{"formula": "SnCdSSe", "case": "atomically thin sheet, lattice fixed to that of SnGeSSe", "xc": "AM05", "density of states within about 0.2 eV of the Fermi level [states/eV per atom]": 0.115}
{"formula": "tetragonal MoGeNi", "sg": "I4mm", "xc": "MACE-MPA-0 (machine-learned potential)", "elastic constant C44 [GPa]": 45.66, "Poisson's ratio (Hill average)": 0.417, "longitudinal speed of sound in a polycrystal [km/s]": 4.779, "transverse speed of sound in a polycrystal [km/s]": 1.802, "elastic Debye temperature [K]": 257.4}
{"formula": "trigonal Sc₅AlN₆", "sg": "P31m", "xc": "SevenNet-l3i5 (machine-learned potential)", "remark": "without LO-TO splitting", "top optical phonon [cm-1]": 629}
{"formula": "monoclinic Ag₃In₃BiSb", "sg": "Pm", "xc": "DFT-PBE", "energy of formation [eV/atom]": 0.0}
{"formula": "orthorhombic SrZrGaSb", "sg": "Amm2", "case": "+2% [100] uniaxial strain", "xc": "r2SCAN+rVV10", "density of states within about 0.2 eV of the Fermi level [states/eV per atom]": 0.544, "mean Fermi velocity [10⁵ m/s]": 3.925}
{"formula": "hexagonal TiO₂", "sg": "P6₃/mmc", "expt.": "TiO2 (P42/mnm): volume 10.39 Å³/atom (diffraction)", "xc": "PET-OMat-S (machine-learned potential)", "volume [Å³/atom]": 25}
{"formula": "GdCo6Si6", "sg": "P6/mmm", "xc": "PBE+U", "largest spin moment on one atom [μB]": 6.910}
{"formula": "SnGeSe2", "case": "sheet, +1% uniaxial strain along a shortest lattice vector", "xc": "DFT-PBE", "energy relative to the unstrained cell [meV/atom]": 0.345, "uniaxial stress, positive in tension [N/m]": 0.252}
{"formula": "rhombohedral Li₂BiAsO₆", "sg": "R3", "xc": "DFT-PBE", "remark": "doubtful", "hole mass (harmonic mean over directions) [m_e]": 3.259}
{"formula": "tetragonal LiYMn₂F₈", "sg": "I422", "xc": "PBE+U", "net moment [μB/atom]": 0.0}
{"formula": "trigonal HfZrTaN₃", "sg": "P3m1", "xc": "DFT-PBE", "density of states within about 0.4 eV of the Fermi level [states/eV per atom]": 0.365}
{"formula": "InSnTe2", "sg": "P4/mmm", "xc": "DFT (LDA)", "density of states within about 0.2 eV of the Fermi level [states/eV per atom]": 0.419, "mean Fermi velocity [10⁵ m/s]": 6.127}